Simulation summary

At the hybrid DFT (HSE06) level, monoclinic ZnSnO2 (Pm, monoclinic) shows a theoretical band gap of 2.1 eV.
According to DFT-PBEsol, LiBiBr6 (R-3) has a calculated density of 5.083 g/cm³, an average nearest-neighbor distance ⟨dNN⟩ of 2.663 angstrom, an a-axis length of 6.634 angstrom, a c-axis length of 17.88 angstrom and an average distance from the Br site to its 2 nearest neighbors of 2.702 angstrom.
At the PET-OMat-S (machine-learned potential) level, orthorhombic ZrTiSiGe (Pmm2, orthorhombic) shows a volume of 17 Å³/atom.
At the SevenNet-l3i5 (machine-learned potential) level, Mg2Co (P6222) shows a lowest optical phonon frequency at Γ (imaginary shown as negative) of -103.6 cm⁻¹.
At the HSE03 level, ScI3O9 (P63) shows a theoretical min. direct gap of 4.525 eV. In the lab, it shows a band gap of 4.52 eV (UV-vis-NIR optical absorption edge).
According to DFT-PBE, rhombohedral ordered PbTe0.5S0.5 (R-3m, rhombohedral) (+3% (0001) biaxial strain, out-of-plane dimension fixed) has a lowest optical phonon frequency at Γ (imaginary shown as negative) of -56.83 cm⁻¹.
According to GW (G₀W₀@PBE), rutile zinc difluoride (P42/mnm, tetragonal) has a theoretical min. direct gap of 6.871 eV. Measurements on it find a band gap of 7.0 eV.
At the HSE06@PBE level, cubic PbZr3O4F6 (Fm-3m, cubic) (at 4 GPa) shows a theoretical band gap of 4.2 eV.
At the AM05 level, orthorhombic Hf2ZrGeO8 (Pmm2, orthorhombic) shows a theoretical min. direct gap of 1.151 eV.
At the DFT (LDA) level, wurtzite indium(III) arsenide ((11-20) biaxial strain, ε = +1%) shows a ΔE vs. the undeformed cell of 1.840 meV per atom and a mean in-plane normal stress in the tension-positive convention of 1.077 GPa.
According to DFT-PBEsol, anti-K2NiF4-type Ba4As2O ((100) biaxial strain, ε = +0.8%) has a volume of 33 Å³/atom.
At the GFN1-xTB (tight binding) level, trigonal ordered Si0.5Ge0.5 (P-3m1, trigonal) (-4.5% strain along the [0001] axis, no transverse cell relaxation) shows a ΔE vs. the undeformed cell of 23.16 meV per atom and a tension-positive uniaxial stress of -7.344 GPa.
At the DFT (LDA) level, tetragonal Ba2ZrTiO6 (P4/mmm, tetragonal) (+1% strain applied along the [110] axis) shows an a-axis length of 4.079 angstrom, a c-axis length of 8.044 angstrom, a calculated density of 6.327 g/cm³, an average nearest-neighbor distance ⟨dNN⟩ of 2.155 angstrom, a shortest bond length from Zr to its first coordination sphere of 2.039 angstrom and a longest Zr bond length in the first coordination shell of 2.106 angstrom.
At the WC level, trigonal PbSi2C2Sn (P3m1, trigonal) shows a density of states within about 0.2 eV of the Fermi energy of 0.310 states/eV per atom.
According to rSCAN, δ1-molybdenum mononitride has a density of states within about 0.2 eV of the Fermi energy of 0.550 states/eV per atom and a ⟨vF⟩ of 6.243 10⁵ m/s.
According to B3LYP, GaPO4 (C2221) (-0.8% uniaxial strain along [010]) has a theoretical min. direct gap of 6.763 eV. When unstrained GaPO4 (P3121) is measured, the band gap is 7.1 eV.